Task: estimate the PBEsol result for CuSiP₂ (I4̄2d).
Answer: volume per atom 17.5 Å^3/atom

Task: estimate the LDA result for SrMnP (P4/nmm) (at 4.5 GPa).
Answer: volume per atom 18.9 Å^3/atom

Task: estimate the WC result for Ni₂GeSe₄ (Fd3̄m).
Answer: volume per atom 19.4 Å^3/atom

Task: estimate the HSE06+D3 result for C₁₆H₄₈Ge₄Al₂P₂ (P1̄).
Answer: volume per atom 10.1 Å^3/atom

Task: estimate the r2SCAN result for Sc2Ti3N4 (P-3m1) (+1% biaxial strain in the (0001) plane).
Answer: volume per atom 11.5 Å^3/atom

Q: What does r2SCAN give for hafnium germanate (HfGeO₄) (Cmmm) (-3.6% biaxial strain in the (100) plane)?
A: The volume per atom is 10.3 Å^3/atom.
Experiment gives unstrained HfGeO4 (I41/a) a volume of 10.34 Å³/atom (diffraction).

Task: estimate the rigid-ion Morse (force field) result for Ca₂MnO₃ (Immm) (+3.6% uniaxial strain along [010]).
Answer: volume per atom 13.1 Å^3/atom

Q: What does MACE-MPA-0 (machine-learned potential) give for La2IrO5 (I4/m) (-0.8% biaxial strain in the (100) plane)?
A: The volume per atom is 15.1 Å^3/atom.

Q: What does MACE-MPA-0 (machine-learned potential) give for Fe11Si5 (Pm-3m)?
A: The volume per atom is 10.9 Å^3/atom.

Task: estimate the r2SCAN result for Hf3Co2Cu2 (I4/mmm) (at 3 GPa).
Answer: volume per atom 15.2 Å^3/atom

Task: estimate the r2SCAN result for Sn3Pb3Se5Te (P3m1).
Answer: volume per atom 29.2 Å^3/atom

Q: What does r2SCAN give for In₃NAs₂ (P3m1) (at 2 GPa)?
A: The volume per atom is 23.2 Å^3/atom.

Task: estimate the rev-vdW-DF2 result for Zr3S2Se2Te2 (P3m1) (P3m1 order with 18% unlike pairs).
Answer: volume per atom 26.5 Å^3/atom

Task: estimate the MACE-MPA-0+D3(BJ) (machine-learned potential) result for SiSSe (Pmm2).
Answer: volume per atom 23.4 Å^3/atom

Task: estimate the r2SCAN result for Rb₂K₂ZnP₂ (R3̄m).
Answer: volume per atom 36.3 Å^3/atom

Task: estimate the PET-OMat-S (machine-learned potential) result for PrRhNiPbSb (P4/nmm).
Answer: volume per atom 21.4 Å^3/atom